Calculated properties

When FeSe2 (Pnnm) is measured, the Debye temperature is 366 K (calorimetric). Within DFT-PBE, marcasite-type iron diselenide is found to have a Debye temperature (elastic) of 460.9 K. Within DFT-PBEsol, Mo7CrN8 (space group P3m1) (+1.2% biaxial strain in the (0001) plane) (remark: doubtful: the average over energy may be far from the value at the Fermi level itself, and can even change the other way) is found to have a DOS within ~0.4 eV of E_F of 0.429 states/eV per atom. Within DFT-PBEsol, CdFeOS (space group R3m) (remark: doubtful) is found to have a formation energy of -0.50 eV/atom. Within DFT (r2SCAN), ordered Ca0.5Ba0.5Hf0.5Zr0.5O3 (space group Pm) (+3% uniaxial strain along [100], other dimensions held) is found to have an electron effective mass m* of 0.78 m_0. Within EAM (force field), FeCoPtNi (space group Pmmm) (+1.5% shear strain between [010] and [100]) is found to have a total energy per atom referenced to zero strain of 0.758 meV/atom and a shear stress of 1.383 GPa. NbSi3C2Ge2 (space group Amm2) was studied in DFT (r2SCAN), where its volume per atom equals 15.8 Å3/atom. Within DFT (LDA), Be2MnCo (space group Fm-3m) (remark: doubtful: it includes the strain energy of another functional's geometry) is found to have a formation energy of -0.19 eV/atom. Na3Cl2Br (space group I4/mmm) (+2% biaxial strain in the (110) plane) was studied in PW91 (remark: without LO-TO splitting), where its highest optical phonon frequency at Γ equals 185 cm-1. Experiment gives unstrained Cr2Se3 (M (monoclinic, I2/m), C2/m) a density of 5.8 g/cm³. Experiment gives unstrained Cr2Se3 (R-3) a = 6.25, c = 17.28 Å (diffraction). Within DFT-PBEsol, Cr2Se3 (chromium sesquiselenide) (space group R-3) (+2.25% uniaxial strain along [0001]) is found to have an a of 6.096 Å, a unit-cell edge length c of 17.31 Å, a volumetric mass density of 6.095 g/cm³, an avg. NN distance r_NN of 2.488 Å, a min. Se–1NN distance of 2.486 Å and a largest Se–ligand distance in the first coordination shell of 2.501 Å. ordered In0.75Ga0.25Se0.75S0.25 (space group P3m1) (+1.2% biaxial strain in the (0001) plane) was studied in PBE+D3(BJ), where its computed lowest direct bandgap equals 0.176 eV. Within SCAN, Sn2GePb (space group P3m1) (-2% uniaxial strain along [0001]) is found to have a volume per atom of 32.9 Å3/atom. Within DFT-PBE, TaVO4 (space group Cmmm) (spins alternating (110) planes) is found to have a largest atomic spin magnetic moment of 1.723 μ_B and a total energy referenced to the ferromagnetically initialised calculation of 17.04 meV per V atom. Within GFN1-xTB (tight binding), ordered Sn0.2Si0.8C (space group R3m) (at 9 GPa) is found to have a lowest zone-centre optic mode frequency (negative when imaginary) of 85.75 cm-1. VSn2S6 (space group P-3m1) (+1.5% uniaxial strain along [0001]) was studied in r2SCAN+rVV10, where its DOS within ~0.2 eV of E_F equals 0.284 states/eV per atom, its near-E_F spin polarization equals 95.00 % and its largest atomic spin magnetic moment equals 1.367 μ_B. Within non-SCC DFTB (tight binding), SiO2 (silicon(IV) oxide) (space group I-4) (+1.5% biaxial strain in the (110) plane, other dimensions held) (remark: doubtful) is found to have a total energy per atom referenced to zero strain of 1.444 meV/atom and a mean in-plane normal stress in the tension-positive convention of 1.038 GPa. ScGa2Al3N6 (space group Cm) was studied in PET-MAD-S 1.6 (machine-learned potential), where its formation energy equals -1.33 eV/atom.